Calculations on TaWMo2N4 in P-3m1 (at 12 GPa) with PBEsol+DMFT yield a largest lasting moment of a d shell in the paramagnet of 0.073 μB, a largest instantaneous moment of a d shell of 1.670 μB and a mass enhancement of the quasiparticles of 1.047. Calculations on CoNiO2 in R-3m, rhombohedral (biaxially strained by +3.6% in the (0001) plane, cell otherwise fixed) with DFT-PBEsol yield a density of states within about 0.2 eV of the Fermi level of 0.545 states/eV per atom, a mean Fermi velocity of 2.000 10⁵ m/s, an energy relative to the unstrained cell of 29.38 meV/atom and a mean in-plane stress, positive in tension of 12.96 GPa. With DFT (LDA), we obtain for AlPtS2 in R-3m, rhombohedral a density of states within about 0.2 eV of the Fermi level of 0.498 states/eV per atom and a mean Fermi velocity of 4.212 10⁵ m/s. Calculations on F8MgY2 in C2/m, monoclinic (ε_[010] = +3%, uniaxial) with revPBE0 yield a calculated smallest direct gap of 10.44 eV. With DFT-r2SCAN, we obtain for Zr4InAl in P-6m2 a density of 6.524 g/cm³, a mean distance to the nearest neighbour of 2.882 Å, a lattice constant a of 4.983 Å, a lattice constant c of 5.998 Å and a mean distance from the Zr site to its first shell of neighbours of 3.161 Å. Measurements on unstrained CaO (Fm-3m) find a volume of 13.95 Å³/atom (298 K, diffraction). With rigid-ion Morse (force field), we obtain for rocksalt calcium oxide (biaxially strained by +1.6% in the (111) plane) a volume of 14 Å³/atom. Calculations on AgAsY in P-6m2, hexagonal with PET-OMat-S (machine-learned potential) yield a bulk modulus of 78 GPa. Calculations on Sr2Ca4TeSe2S3 in C2 with DFT-r2SCAN yield a volume of 27 Å³/atom. Calculations on AlNbV2 in I4/mmm, tetragonal with r²SCAN+rVV10 yield a density of states within about 0.4 eV of the Fermi level of 0.775 states/eV per atom and an energy of mixing from V3Al and Nb3Al in the P4/mmm structure of 56.45 meV/atom. With PBEsol on HSE06 bands + spin-orbit coupling, we obtain for Al2InN3 in P3m1, trigonal (ε_[0001] = +1.5%, uniaxial) an electron mobility at 300 K (mean over directions) of 877.2 cm²/(V s), an electron mobility at 300 K (along the stress) of 1066 cm²/(V s), an electron mobility at 300 K (across the stress, on average) of 782.8 cm²/(V s), a hole mobility at 300 K (mean over directions) of 25.78 cm²/(V s), a hole mobility at 300 K (along the stress) of 0.440 cm²/(V s) and a hole mobility at 300 K (across the stress, on average) of 38.45 cm²/(V s). With BEEF-vdW, we obtain for GeKSb in P3m1, trigonal a bulk modulus of 24 GPa. Calculations on Pd2PtSn in P4/mmm, tetragonal with DFT-PBEsol yield a calculated band gap of 0.0 eV. Calculations on AlB in R-3m, rhombohedral with DFT-r2SCAN yield a density of states within about 0.2 eV of the Fermi level of 0.182 states/eV per atom, a mean Fermi velocity of 13.77 10⁵ m/s, a Drude plasma energy (mean over directions) of 9.822 eV, a Drude plasma energy (in the basal plane) of 9.941 eV, a Drude plasma energy (along c) of 9.581 eV and a resistivity times mean free path, ρλ (mean over directions) of 7.715 10⁻¹⁶ Ω m². With DFT-r2SCAN, we obtain for VPtSi in Pnma (remark: not the ground state) a density of states within about 0.4 eV of the Fermi level of 0.502 states/eV per atom, a spin polarisation near the Fermi level of 24.06 % and a largest spin moment on one atom of 1.081 μB. With revTPSS, we obtain for N3TaZr2 in Immm, orthorhombic a density of states within about 0.2 eV of the Fermi level of 0.357 states/eV per atom. With DFT-r2SCAN, we obtain for AsBaHMg in P4/nmm, tetragonal a formation energy of -1.0 eV/atom. With DFT-r2SCAN, we obtain for Mo2Nb5V in C2, monoclinic (ε_[100] = -1.5%, uniaxial) a longest distance from Mo to its first shell of neighbours of 3.330 Å and a mean transverse strain of 0.678 %. Calculations on AlAsGa2InSb3 in Pm, monoclinic with DFT-r2SCAN yield a formation energy of -0.2 eV/atom. Calculations on Pb7Se2Te5 in C2/m, monoclinic with DFT-r2SCAN (remark: doubtful: it includes the strain energy of another functional's geometry) yield a formation energy of -0.5 eV/atom. With DFT-PBEsol, we obtain for BiCoS in Pmn21, orthorhombic a formation energy of -0.3 eV/atom. Experiment gives unstrained Co3Ta (Pm-3m) a volume of 12.36 Å³/atom (diffraction). Calculations on γ′-Co3Ta (biaxially strained by +2.4% in the (111) plane) with DFT-HSE06 yield a volume of 12 Å³/atom. Calculations on Al2LuN3 in Imm2, orthorhombic with SCAN+rVV10 yield an electron effective mass of 0.48 m_e. With DFT-r2SCAN, we obtain for AlAs4Ga4N in P1, triclinic (remark: doubtful) a mean electronic relative permittivity of 10.55 and a long-wavelength refractive index (mean over directions) of 3.248. Experimentally, Ni2SiO4 (Pnma) has an ordered moment of 2.08 μB (for Ni, the larger of two sites' moments, at 2 K, by neutron diffraction, on a powder). Calculations on Ni2SiO4 in Fd-3m (+0.8% biaxial strain in the (110) plane) with DFT-r2SCAN yield a largest spin moment on one atom of 1.684 μB, an energy relative to the unstrained cell of 1.440 meV/atom and a mean in-plane stress, positive in tension of 3.076 GPa. With SOGGA, we obtain for HfAlSi in Fdd2 a volume of 17 Å³/atom. With MACE-MPA-0 (machine-learned potential), we obtain for As2BaPt2Sr in P-3m1, trigonal a shear modulus (Hill average) of 32.01 GPa, a Young's modulus (Hill average) of 83.33 GPa, an elastic constant C11 of 140.0 GPa, an elastic constant C12 of 79.59 GPa, an elastic constant C13 of 31.14 GPa and an elastic constant C33 of 95.79 GPa. With DFT-PBEsol, we obtain for B2HfPbS6 in R-3, rhombohedral a hole mass (harmonic mean over directions) of 0.573 m_e, a shear modulus (Hill average) of 22.44 GPa, a Young's modulus (Hill average) of 59.71 GPa, an elastic constant C11 of 119.0 GPa and an elastic constant C12 of 52.38 GPa. With DFT-PBEsol, we obtain for SSe3Sn5Te in R3m, rhombohedral a lowest optical phonon at the zone centre (negative if imaginary) of 22.35 cm⁻¹. With DFT-PBEsol, we obtain for Al3As2GaSb2 in P3m1, trigonal (remark: without LO-TO splitting) a highest zone-center phonon of 353 cm-1. With WC, we obtain for CaMg2O8P2 in P-3, trigonal a volume of 13 Å³/atom. Calculations on CdCl4Zn in P2221, orthorhombic with PET-MAD-S 1.6 (machine-learned potential) (remark: without LO-TO splitting) yield a highest zone-center phonon of 299 cm-1. Calculations on ZrTi2Ni3Si3 in P3m1 (-1.5% biaxial strain in the (0001) plane) with DFT (LDA) yield an energy relative to the unstrained cell of 7.114 meV/atom and a mean in-plane stress, positive in tension of -5.317 GPa.